Calculated properties

Crystal, Space group, Case, measured, Theory, Remark, Result
rock-salt ZrC, -, -, "volume 12.98 Å³/atom (298 K, diffraction)", GGA-PBEsol, -, volume 12.7 Å³ per atom
tetragonal ordered Hf0.5Ti0.5, P4/mmm, -, -, GGA-PBEsol, -, volume 19.0 Å³ per atom
rhombohedral ZrHfC, R3m, -, -, GGA-PBEsol, -, volume 16.3 Å³ per atom
B2 AlRh, Pm-3m, -, -, optB88-vdW, without LO-TO splitting, top zone-centre optical mode 260 cm⁻¹
hexagonal close-packed La, -, "(10-10) biaxial strain, ε_∥ = -2.25%, ε_⊥ = 0", "unstrained La (Fm-3m): band gap 0 eV (a metal, no gap)", revTPSS, -, computed VBM–CBM gap 0.00 eV
orthorhombic Al3PAsSb, Imm2, -, -, PBEsol+D3(BJ), -, computed minimum direct band gap 1.104 eV
B2 AlNi, Pm-3m, -, bulk modulus 158 GPa, PET-OMAD-S (machine-learned potential), -, bulk modulus 156 GPa
tetragonal TiZr2TaN4, P4/mmm, -, -, GGA-PBEsol, -, "elastic stiffness coefficient c33 619.6 GPa; elastic stiffness coefficient c44 132.3 GPa; ν_H 0.259; speed of sound (longitudinal, polycrystalline) 7.650 km s⁻¹; transverse elastic wave velocity in the polycrystal 4.361 km s⁻¹; Θ_D (elastic) 651.2 K"